Relaxed structures from a DFT study of interstitial Ta in ZnS (F-43m)

They can include metastable forms and reference structures, such as a clean host or a free molecule. Learned potentials proposed many of the starting structures, and made any amorphous part.

A periodic cell (S27TaZn27, charge -1), relaxed in HSE06 with forces of up to 0.28 eV/Å left:
55
Lattice="-8.0852 0 8.0852 0 8.0852 8.0852 -8.0852 8.0852 0" pbc="T T T"
Zn -5.358 2.673 2.734
Zn -2.707 5.394 2.709
Zn -8.093 10.767 2.71
Zn -2.754 0.019 2.756
Zn -5.399 8.075 2.799
S -4.052 4.038 4.071
S -6.792 6.66 4.066
S -9.436 9.406 4.067
Zn -5.401 0.043 5.388
Zn -2.726 2.663 5.377
Zn -10.808 5.386 5.421
Zn -5.415 5.384 5.431
Zn -8.082 8.049 5.409
Zn -2.803 8.075 5.401
Zn -5.392 10.684 5.388
S -9.347 12.202 6.382
S -6.761 4.008 6.767
S -9.453 6.712 6.754
S -4.043 6.652 6.811
S -12.142 9.43 6.76
S -6.774 9.389 6.785
Zn -13.247 5.476 8.003
Zn -8.071 0.202 8.073
Zn -8.106 5.374 8.105
Zn -5.402 8.043 8.086
Zn -10.797 8.06 8.085
Zn -13.501 10.775 8.122
Zn -2.712 10.769 8.09
Zn -8.211 10.539 8.203
Zn -10.967 13.322 8.264
Ta -8.374 13.106 8.403
S -4.064 9.408 9.44
S -6.359 12.249 9.386
S -9.391 15.117 9.412
S -9.454 4.018 9.454
S -6.753 6.712 9.455
S -12.106 6.781 9.473
S -9.547 9.256 9.533
S -14.793 9.431 9.484
S -12.283 11.992 9.595
Zn -9.917 11.605 9.934
Zn -8.092 8.068 10.788
Zn -13.504 13.465 10.8
Zn -8.237 13.325 10.993
S -9.472 6.783 12.111
S -6.762 9.44 12.131
S -14.788 12.079 12.113
S -12.158 9.395 12.159
S -12.167 14.815 12.164
S -9.585 12.007 12.295
Zn -8.017 5.46 13.244
Zn -8.118 10.775 13.506
S -9.482 9.43 14.795
S -12.118 12.081 14.789
S -14.859 14.813 14.853

A periodic cell (S27TaZn27, charge -1, net moment 2 μB), relaxed in HSE06:
55
Lattice="-8.0852 0 8.0852 0 8.0852 8.0852 -8.0852 8.0852 0" pbc="T T T"
Zn -5.419 2.703 2.737
Zn -2.692 5.379 2.72
Zn -8.088 10.745 2.719
Zn -2.84 0.071 2.77
Zn -5.372 8.095 2.78
S -6.734 6.645 4.043
S -4.066 4.037 4.073
S -9.461 9.409 4.07
Zn -5.417 0.047 5.404
Zn -2.759 2.646 5.38
Zn -10.811 5.403 5.423
Zn -5.439 5.367 5.446
Zn -8.091 8.02 5.353
Zn -2.803 8.088 5.389
S -9.171 11.868 6.482
S -6.665 9.314 6.662
S -6.784 4.009 6.778
S -9.454 6.735 6.757
S -4.105 6.71 6.761
S -12.162 9.434 6.783
Zn -13.264 5.402 8.045
Zn -8.088 0.087 8.096
Zn -8.122 5.382 8.112
Zn -5.426 8.028 8.109
Zn -10.78 8.098 8.11
Zn -8.004 10.506 8.055
Zn -13.515 10.786 8.146
Zn -2.704 10.752 8.098
Zn -2.906 5.377 8.192
Ta -8.464 13.281 8.308
S -6.543 12.114 9.277
S -9.431 9.386 9.441
S -4.117 9.439 9.436
S -9.45 4.004 9.461
S -6.795 6.731 9.475
S -12.094 6.751 9.474
S -14.802 9.412 9.47
S -12.29 12.078 9.547
S -9.272 15.157 9.72
Zn -9.944 11.69 9.895
Zn -5.456 5.387 10.817
Zn -8.138 8.088 10.817
Zn -8.258 13.398 11.004
S -12.07 9.422 12.07
S -14.811 12.084 12.133
S -9.46 6.734 12.162
S -6.786 9.448 12.156
S -12.196 14.819 12.176
S -9.573 12.033 12.279
Zn -8.052 5.414 13.385
Zn -13.405 10.694 13.39
Zn -8.153 10.77 13.533
S -9.476 9.38 14.837
S -12.099 12.062 14.788
S -14.792 14.788 14.869

A periodic cell (S27TaZn27, net moment 3 μB), relaxed in HSE06 with forces of up to 0.10 eV/Å left:
55
Lattice="-8.0852 0 8.0852 0 8.0852 8.0852 -8.0852 8.0852 0" pbc="T T T"
Zn -2.689 5.384 2.707
Zn -8.088 10.757 2.711
Zn -2.834 0.068 2.811
Zn -5.369 2.659 2.76
Zn -8.19 5.453 2.987
S -4.055 4.039 4.068
S -6.674 6.726 4.091
S -9.441 9.4 4.07
Zn -5.417 0.03 5.399
Zn -2.781 2.61 5.356
Zn -8.086 8.041 5.401
Zn -2.772 8.102 5.377
Zn -5.405 5.363 5.457
S -9.24 11.905 6.489
S -9.456 6.719 6.747
S -6.646 9.328 6.685
S -6.784 4.018 6.753
S -4.044 6.699 6.776
S -12.168 9.416 6.776
Zn -8.039 10.482 8.034
Zn -8.077 0.121 8.089
Zn -5.457 2.682 8.107
Zn -13.327 5.399 8.069
Zn -8.118 5.378 8.105
Zn -5.401 8.019 8.114
Zn -10.793 8.073 8.1
Zn -2.695 10.766 8.096
Zn -2.982 5.342 8.257
Ta -8.452 13.26 8.293
S -9.447 9.38 9.434
S -4.082 9.423 9.437
S -6.614 12.103 9.383
S -9.445 4.01 9.459
S -12.115 6.739 9.467
S -6.788 6.73 9.46
S -14.804 9.41 9.478
S -12.332 12.039 9.56
S -9.334 15.092 9.636
Zn -10.011 11.649 9.894
Zn -5.478 5.394 10.825
Zn -8.129 8.086 10.802
Zn -13.408 8.138 10.858
S -9.459 6.739 12.145
S -6.776 9.431 12.145
S -12.034 9.456 12.08
S -14.81 12.073 12.14
S -9.513 12.082 12.194
S -12.192 14.798 12.176
Zn -8.06 5.403 13.348
Zn -13.394 10.698 13.397
Zn -8.137 10.775 13.492
Zn -10.813 13.461 13.503
S -9.463 9.408 14.823
S -12.123 12.075 14.814
S -14.827 14.789 14.86

A periodic cell (S27TaZn27, net moment 1 μB), relaxed in HSE06 with forces of up to 0.11 eV/Å left:
55
Lattice="-8.0852 0 8.0852 0 8.0852 8.0852 -8.0852 8.0852 0" pbc="T T T"
Zn -2.702 5.37 2.704
Zn -8.087 10.762 2.713
Zn -2.833 0.099 2.794
Zn -5.351 8.087 2.796
S -4.087 4.031 4.05
S -6.75 6.656 4.041
S -9.448 9.427 4.079
Zn -5.417 0.03 5.405
Zn -2.781 2.646 5.364
Zn -8.133 2.687 5.448
Zn -10.806 5.419 5.439
Zn -5.43 5.374 5.44
Zn -8.088 8.026 5.367
Zn -2.784 8.066 5.398
S -9.217 11.979 6.476
S -6.649 9.313 6.66
S -6.773 4.016 6.776
S -4.038 6.647 6.798
S -9.449 6.744 6.766
S -12.163 9.424 6.771
Zn -13.266 5.406 8.04
Zn -8.015 10.51 8.012
Zn -8.031 0.219 8.089
Zn -5.43 2.697 8.118
Zn -8.115 5.384 8.108
Zn -5.393 8.015 8.099
Zn -10.781 8.103 8.11
Zn -2.704 10.769 8.102
Zn -11.086 13.313 8.292
Ta -8.516 13.289 8.368
S -6.575 12.12 9.241
S -9.417 9.405 9.428
S -4.112 9.446 9.437
S -9.441 4.011 9.456
S -6.78 6.733 9.463
S -12.099 6.754 9.462
S -14.766 9.435 9.502
S -12.322 11.969 9.64
S -9.314 15.198 9.581
Zn -9.958 11.653 9.972
Zn -5.449 5.407 10.81
Zn -8.131 8.085 10.8
Zn -5.449 10.762 10.822
Zn -8.275 13.408 11.021
S -9.462 6.729 12.136
S -12.051 9.399 12.093
S -14.773 12.062 12.117
S -6.789 9.428 12.162
S -12.181 14.823 12.174
S -9.568 12.036 12.299
Zn -8.009 5.395 13.282
Zn -13.375 10.685 13.398
S -9.481 9.405 14.823
S -12.096 12.078 14.789
S -14.873 14.773 14.881

A periodic cell (S27TaZn27, charge +5), relaxed in DD-RSH-CAM with forces of up to 0.13 eV/Å left:
55
Lattice="-8.0852 0 8.0852 0 8.0852 8.0852 -8.0852 8.0852 0" pbc="T T T"
Zn -0.185 0.158 0.164
Zn -2.541 2.511 0.157
Zn -5.407 5.393 0.38
Zn -2.534 0.157 2.517
Zn -0.18 2.513 2.521
Zn -5.389 2.717 2.718
Zn -8.062 5.384 2.723
Zn -2.741 5.359 2.72
Zn -5.412 8.036 2.724
S -4.061 4.031 4.044
S -6.741 6.711 4.045
S -9.44 9.414 4.087
Zn -5.403 0.392 5.382
Zn -8.066 2.717 5.393
Zn -2.738 2.717 5.373
Zn -10.404 5.393 5.378
Zn -5.402 5.375 5.382
Zn -0.406 5.396 5.386
Zn -8.061 8.036 5.375
Zn -2.746 8.04 5.391
Zn -5.407 10.391 5.378
S -6.741 4.032 6.722
S -4.061 6.711 6.723
S -9.408 6.774 6.79
S -6.795 9.386 6.777
S -12.085 9.454 6.786
S -9.474 12.065 6.776
Zn -5.414 2.717 8.047
Zn -8.064 5.359 8.043
Zn -2.741 5.383 8.044
Zn -5.39 8.04 8.039
Zn -10.766 8.101 8.105
Zn -8.114 10.752 8.096
S -9.446 4.071 9.424
S -6.809 6.779 9.384
S -14.785 9.415 9.43
S -9.446 9.433 9.423
S -4.103 9.415 9.423
S -12.096 12.065 9.396
S -9.443 14.754 9.427
S -12.082 6.774 9.463
S -6.792 12.065 9.457
Zn -5.399 5.396 10.38
Zn -8.126 8.104 10.742
Zn -10.775 10.752 10.754
S -9.484 6.779 12.06
S -12.095 9.387 12.073
S -6.805 9.455 12.062
S -9.415 12.065 12.076
S -14.794 12.151 12.161
S -12.175 14.769 12.156
Ta -13.489 13.465 13.466
S -9.448 9.415 14.763
S -12.183 12.153 14.772
S -14.8 14.77 14.78

A periodic cell (S27TaZn27, charge +4, net moment 1 μB), relaxed in DD-RSH-CAM:
55
Lattice="-8.0852 0 8.0852 0 8.0852 8.0852 -8.0852 8.0852 0" pbc="T T T"
Zn -0.16 0.132 0.128
Zn -2.572 2.545 0.113
Zn -5.427 5.402 0.246
Zn -2.562 0.133 2.553
Zn -0.148 2.546 2.56
Zn -5.391 2.729 2.691
Zn -8.056 5.384 2.701
Zn -2.755 5.362 2.687
Zn -5.412 8.031 2.697
S -4.064 4.035 4.035
S -6.74 6.713 4.037
S -9.439 9.417 4.091
Zn -5.4 0.355 5.378
Zn -8.065 2.717 5.391
Zn -2.739 2.717 5.374
Zn -10.437 5.386 5.393
Zn -5.403 5.377 5.382
Zn -0.369 5.378 5.368
Zn -8.061 8.039 5.378
Zn -2.745 8.036 5.388
Zn -5.404 10.421 5.384
S -6.739 4.035 6.732
S -4.064 6.71 6.731
S -9.391 6.764 6.8
S -6.783 9.37 6.787
S -12.098 9.467 6.79
S -9.487 12.078 6.779
Zn -5.411 2.728 8.075
Zn -8.051 5.362 8.076
Zn -2.748 5.384 8.068
Zn -5.39 8.031 8.07
Zn -10.768 8.1 8.095
Zn -8.117 10.751 8.084
S -9.446 4.058 9.422
S -12.109 6.754 9.42
S -6.782 6.756 9.431
S -14.8 9.416 9.428
S -9.445 9.43 9.426
S -4.087 9.42 9.421
S -12.108 12.084 9.433
S -6.78 12.085 9.42
S -9.444 14.769 9.428
Zn -5.381 5.401 10.512
Zn -8.125 8.1 10.757
Zn -10.774 10.749 10.769
S -9.499 6.762 12.052
S -12.106 9.371 12.069
S -6.792 9.468 12.057
S -9.404 12.078 12.074
S -14.843 12.086 12.177
S -12.108 14.825 12.189
Ta -13.49 13.465 13.459
S -14.86 14.824 14.74
S -9.449 9.415 14.758
S -12.138 12.098 14.755

A periodic cell (S27TaZn27, charge +3, net moment 2 μB), relaxed in DD-RSH-CAM:
55
Lattice="-8.0852 0 8.0852 0 8.0852 8.0852 -8.0852 8.0852 0" pbc="T T T"
Zn -2.67 2.674 0.014
Zn -5.439 5.428 0.026
Zn -8.055 5.427 2.65
Zn -2.651 0.034 2.655
Zn -5.377 2.71 2.708
Zn -0.022 2.668 2.674
Zn -2.712 5.385 2.712
Zn -5.425 8.091 2.668
S -4.042 4.038 4.046
S -6.721 6.726 4.038
S -9.442 9.435 4.053
Zn -8.093 8.066 5.314
Zn -5.434 0.034 5.434
Zn -8.065 2.67 5.414
Zn -2.708 2.71 5.382
Zn -5.373 5.385 5.378
Zn -0.029 5.426 5.439
Zn -10.567 5.592 5.566
Zn -5.653 10.614 5.646
S -6.72 4.037 6.724
S -4.028 6.727 6.723
S -12.126 9.439 6.733
S -9.437 12.111 6.739
S -9.323 6.818 6.854
S -6.846 9.278 6.858
Zn -8.085 0.016 8.086
Zn -5.417 2.672 8.072
Zn -8.086 5.288 8.088
Zn -2.646 5.427 8.063
Zn -10.869 8.065 8.078
Zn -5.3 8.065 8.098
Zn -8.085 10.824 8.088
S -6.848 6.821 9.322
S -9.322 9.278 9.32
S -14.826 9.445 9.435
S -4.043 9.439 9.442
S -6.732 12.112 9.437
S -9.427 14.828 9.433
S -9.45 4.037 9.452
S -12.141 6.726 9.453
S -12.1 12.115 9.535
Zn -10.518 10.616 10.528
Zn -5.605 5.589 10.606
Zn -8.078 8.067 10.864
S -9.449 6.727 12.139
S -6.728 9.436 12.123
S -12.129 9.583 12.13
Ta -12.128 12.113 12.13
S -9.515 12.114 12.101
S -12.128 14.719 12.13
S -14.739 12.11 12.16
Zn -10.747 8.094 13.505
S -12.155 12.117 14.724
S -9.429 9.445 14.825
S -14.827 14.828 14.828

A periodic cell (S27TaZn27, charge +2, net moment 3 μB), relaxed in DD-RSH-CAM:
55
Lattice="-8.0852 0 8.0852 0 8.0852 8.0852 -8.0852 8.0852 0" pbc="T T T"
Zn -5.418 5.414 0.009
Zn -2.671 0.008 2.674
Zn -5.383 2.704 2.705
Zn -8.078 5.414 2.667
Zn -2.704 5.383 2.706
Zn -5.409 8.088 2.679
Zn -8.085 10.761 2.686
S -4.042 4.037 4.045
S -6.727 6.723 4.037
S -9.438 9.434 4.045
Zn -8.082 8.079 5.322
Zn -5.414 0.01 5.417
Zn -2.703 2.704 5.384
Zn -5.382 5.383 5.383
Zn -0.009 5.412 5.422
Zn -10.593 5.592 5.569
Zn -5.583 10.602 5.593
S -6.727 4.028 6.727
S -4.034 6.722 6.729
S -12.128 9.436 6.733
S -9.439 12.121 6.736
S -9.325 6.825 6.848
S -6.83 9.318 6.84
Zn -8.086 0.011 8.086
Zn -8.085 5.299 8.088
Zn -2.669 5.412 8.082
Zn -10.855 8.078 8.087
Zn -5.311 8.077 8.089
Zn -13.49 10.761 8.087
Zn -8.084 10.837 8.088
Zn -2.682 10.764 8.086
S -6.843 6.827 9.328
S -9.336 9.318 9.339
S -9.443 4.028 9.448
S -12.134 6.723 9.446
S -14.824 9.433 9.435
S -4.039 9.436 9.444
S -6.73 12.123 9.441
S -9.429 14.826 9.43
S -12.119 12.126 9.498
Zn -5.581 5.589 10.607
Zn -10.59 10.601 10.58
Zn -8.086 8.079 10.856
S -9.443 6.723 12.138
S -6.73 9.435 12.132
S -12.13 9.498 12.128
S -14.757 12.124 12.145
Ta -12.128 12.129 12.13
S -9.497 12.127 12.115
S -12.127 14.76 12.132
Zn -10.764 8.089 13.493
Zn -8.088 10.763 13.488
S -9.433 9.433 14.824
S -12.137 12.13 14.762
S -14.827 14.825 14.828

A periodic cell (S27TaZn27, charge +1, net moment 2 μB), relaxed in DD-RSH-CAM with forces of up to 0.16 eV/Å left:
55
Lattice="-8.0852 0 8.0852 0 8.0852 8.0852 -8.0852 8.0852 0" pbc="T T T"
Zn -0.04 0.009 0.042
Zn -2.704 2.711 0.012
Zn -5.415 5.43 0.023
Zn -5.401 2.709 2.72
Zn -0.01 2.706 2.708
Zn -2.704 5.398 2.711
S -6.741 6.725 4.043
S -4.05 4.05 4.057
S -9.461 9.443 4.052
Zn -8.077 8.107 5.321
Zn -2.716 2.708 5.406
Zn -5.4 5.389 5.403
Zn -0.018 5.427 5.423
Zn -10.617 5.587 5.593
Zn -5.582 10.625 5.574
S -6.738 4.02 6.746
S -4.038 6.726 6.744
S -9.462 12.146 6.75
S -9.309 6.848 6.831
S -12.145 9.435 6.75
S -6.824 9.359 6.832
Zn -8.087 5.327 8.099
Zn -10.833 8.088 8.093
Zn -5.313 8.108 8.082
Zn -13.495 10.764 8.126
Zn -8.078 10.877 8.084
Zn -10.803 13.472 8.134
S -6.816 6.846 9.323
S -9.306 9.347 9.318
S -12.13 6.739 9.449
S -9.448 4.043 9.455
S -14.848 9.429 9.461
S -4.045 9.445 9.466
S -6.743 12.148 9.468
S -9.467 14.813 9.47
S -12.144 12.101 9.552
Zn -5.582 5.578 10.629
Zn -10.596 10.585 10.596
Zn -13.483 8.091 10.775
Zn -8.084 8.087 10.843
Zn -8.133 13.472 10.808
Zn -10.805 16.155 10.809
S -12.026 9.425 12.025
S -9.442 6.738 12.139
S -14.847 12.234 12.074
S -6.741 9.436 12.155
Ta -12.216 12.047 12.227
S -9.548 12.104 12.153
S -12.154 14.731 12.167
Zn -10.773 8.095 13.483
Zn -8.123 10.767 13.499
Zn -13.505 16.156 13.513
S -12.064 12.245 14.85
S -9.458 9.43 14.852
S -14.859 14.84 14.865

A periodic cell (S27TaZn27, net moment 1 μB), relaxed in DD-RSH-CAM with forces of up to 0.12 eV/Å left:
55
Lattice="-8.0852 0 8.0852 0 8.0852 8.0852 -8.0852 8.0852 0" pbc="T T T"
Zn -2.701 5.371 2.7
Zn -8.091 10.759 2.712
Zn -2.833 0.104 2.809
Zn -5.358 8.077 2.788
S -6.758 6.646 4.031
S -4.074 4.032 4.057
S -9.45 9.436 4.09
Zn -5.428 0.033 5.42
Zn -8.128 2.693 5.45
Zn -2.771 2.659 5.391
Zn -5.424 5.374 5.437
Zn -8.089 8.021 5.359
Zn -2.781 8.064 5.382
Zn -10.815 5.426 5.451
S -9.225 12.001 6.52
S -6.615 9.295 6.626
S -6.77 4.028 6.777
S -4.019 6.637 6.793
S -9.447 6.752 6.768
S -12.167 9.433 6.782
Zn -13.281 5.403 8.031
Zn -7.97 10.502 7.975
Zn -8.049 0.216 8.08
Zn -5.44 2.697 8.126
Zn -8.117 5.387 8.114
Zn -5.369 8.011 8.095
Zn -10.782 8.112 8.118
Zn -2.707 10.763 8.097
Zn -11.076 13.329 8.318
Ta -8.486 13.302 8.404
S -6.571 12.083 9.238
S -9.393 9.424 9.404
S -4.109 9.449 9.444
S -9.447 4.007 9.454
S -12.104 6.748 9.454
S -6.771 6.743 9.455
S -14.781 9.423 9.499
S -9.364 15.193 9.546
S -12.326 11.969 9.648
Zn -9.98 11.637 9.992
Zn -5.454 5.413 10.817
Zn -8.126 8.098 10.795
Zn -5.436 10.765 10.831
Zn -8.302 13.388 11.047
S -12.021 9.397 12.047
S -9.455 6.733 12.123
S -14.78 12.063 12.121
S -6.79 9.435 12.165
S -12.189 14.83 12.183
S -9.601 12.016 12.319
Zn -8.022 5.392 13.289
Zn -13.35 10.681 13.363
S -9.486 9.409 14.809
S -12.107 12.072 14.787
S -14.881 14.775 14.882

A periodic cell (S27TaZn27, charge -1), relaxed in DD-RSH-CAM with forces of up to 0.21 eV/Å left:
55
Lattice="-8.0852 0 8.0852 0 8.0852 8.0852 -8.0852 8.0852 0" pbc="T T T"
Zn -5.367 2.667 2.734
Zn -2.709 5.39 2.712
Zn -8.095 10.764 2.715
Zn -2.756 0.01 2.759
Zn -5.386 8.086 2.798
S -4.056 4.034 4.069
S -6.78 6.669 4.061
S -9.442 9.406 4.067
Zn -5.414 0.04 5.399
Zn -2.731 2.661 5.38
Zn -10.809 5.39 5.419
Zn -5.411 5.384 5.428
Zn -8.078 8.053 5.405
Zn -2.799 8.086 5.39
Zn -5.381 10.688 5.378
S -9.342 12.183 6.404
S -9.449 6.717 6.75
S -6.76 4.016 6.766
S -4.038 6.663 6.801
S -12.147 9.428 6.763
S -6.764 9.393 6.776
Zn -13.252 5.47 8.009
Zn -8.074 0.197 8.078
Zn -8.109 5.373 8.108
Zn -5.397 8.046 8.085
Zn -10.8 8.057 8.083
Zn -13.502 10.775 8.123
Zn -2.714 10.766 8.093
Zn -8.206 10.539 8.198
Zn -10.971 13.327 8.254
Ta -8.357 13.122 8.384
S -4.061 9.407 9.445
S -6.383 12.22 9.37
S -9.393 15.101 9.418
S -9.455 4.017 9.456
S -6.75 6.714 9.451
S -12.109 6.777 9.476
S -9.549 9.255 9.536
S -14.795 9.432 9.486
S -12.279 11.99 9.599
Zn -9.922 11.594 9.941
Zn -8.092 8.061 10.791
Zn -13.502 13.466 10.802
Zn -8.236 13.342 10.992
S -9.474 6.777 12.116
S -12.13 9.424 12.132
S -6.77 9.437 12.134
S -14.79 12.081 12.115
S -12.178 14.819 12.174
S -9.587 12.008 12.291
Zn -8.019 5.455 13.256
Zn -8.119 10.777 13.507
S -9.482 9.43 14.798
S -12.116 12.083 14.79
S -14.864 14.813 14.859

A periodic cell (S27TaZn27, charge -1, net moment 2 μB), relaxed in DD-RSH-CAM:
55
Lattice="-8.0852 0 8.0852 0 8.0852 8.0852 -8.0852 8.0852 0" pbc="T T T"
Zn -5.423 2.701 2.743
Zn -2.695 5.373 2.723
Zn -8.09 10.741 2.721
Zn -5.362 8.1 2.781
S -6.727 6.651 4.043
S -4.064 4.028 4.078
S -9.469 9.412 4.071
Zn -8.09 8.025 5.348
Zn -5.425 0.041 5.415
Zn -2.754 2.647 5.391
Zn -10.811 5.404 5.418
Zn -5.436 5.362 5.443
Zn -2.808 8.096 5.376
S -9.172 11.869 6.499
S -6.656 9.319 6.652
S -6.784 4.013 6.775
S -9.451 6.737 6.75
S -4.109 6.718 6.752
S -12.165 9.433 6.782
Zn -13.263 5.401 8.049
Zn -8.095 0.084 8.095
Zn -8.125 5.381 8.111
Zn -5.426 8.032 8.108
Zn -10.779 8.1 8.106
Zn -7.994 10.501 8.063
Zn -2.709 10.748 8.101
Zn -13.518 10.784 8.143
Zn -2.904 5.39 8.187
Ta -8.459 13.287 8.307
S -6.55 12.124 9.293
S -9.433 9.383 9.447
S -4.122 9.441 9.443
S -9.454 4.003 9.462
S -6.794 6.734 9.471
S -12.089 6.755 9.474
S -14.803 9.41 9.47
S -12.296 12.083 9.541
S -9.269 15.137 9.727
Zn -9.963 11.679 9.898
Zn -5.457 5.392 10.819
Zn -8.138 8.086 10.823
Zn -2.837 8.15 10.852
Zn -8.239 13.38 11.009
S -12.04 9.447 12.037
S -14.811 12.085 12.133
S -9.465 6.734 12.161
S -6.785 9.445 12.161
S -12.2 14.825 12.179
S -9.579 12.022 12.274
Zn -8.055 5.412 13.386
Zn -13.391 10.692 13.375
Zn -8.155 10.767 13.534
S -9.483 9.381 14.835
S -12.099 12.062 14.786
S -14.796 14.784 14.875

A periodic cell (S27TaZn27, net moment 1 μB), relaxed in DD-RSH-CAM with forces of up to 0.13 eV/Å left:
55
Lattice="-8.0852 0 8.0852 0 8.0852 8.0852 -8.0852 8.0852 0" pbc="T T T"
Zn -2.689 5.382 2.707
Zn -8.089 10.754 2.711
Zn -2.837 0.069 2.809
Zn -5.37 2.661 2.762
Zn -8.185 5.448 2.99
S -4.056 4.044 4.068
S -6.665 6.733 4.088
S -9.441 9.4 4.071
Zn -5.42 0.027 5.402
Zn -2.784 2.611 5.355
Zn -8.083 8.04 5.399
Zn -2.774 8.111 5.367
Zn -5.404 5.364 5.459
S -9.255 11.91 6.498
S -9.456 6.719 6.745
S -6.636 9.331 6.677
S -6.785 4.019 6.752
S -4.037 6.705 6.769
S -12.169 9.417 6.778
Zn -8.038 10.478 8.035
Zn -8.079 0.119 8.09
Zn -5.457 2.681 8.108
Zn -13.333 5.397 8.074
Zn -8.119 5.378 8.105
Zn -5.4 8.017 8.112
Zn -10.797 8.069 8.099
Zn -2.695 10.764 8.097
Zn -2.977 5.347 8.259
Ta -8.44 13.269 8.282
S -9.45 9.373 9.438
S -4.087 9.427 9.434
S -6.628 12.105 9.399
S -9.445 4.01 9.459
S -12.118 6.738 9.469
S -6.788 6.731 9.459
S -14.805 9.408 9.479
S -12.326 12.035 9.565
S -9.346 15.082 9.636
Zn -10.015 11.63 9.906
Zn -5.478 5.394 10.826
Zn -8.129 8.083 10.807
Zn -13.397 8.146 10.858
S -9.463 6.739 12.147
S -6.775 9.432 12.146
S -12.006 9.484 12.052
S -14.812 12.07 12.141
S -9.518 12.074 12.195
S -12.193 14.798 12.177
Zn -8.061 5.402 13.347
Zn -13.383 10.697 13.386
Zn -8.137 10.771 13.494
Zn -10.816 13.458 13.504
S -9.466 9.407 14.823
S -12.128 12.074 14.818
S -14.83 14.791 14.86
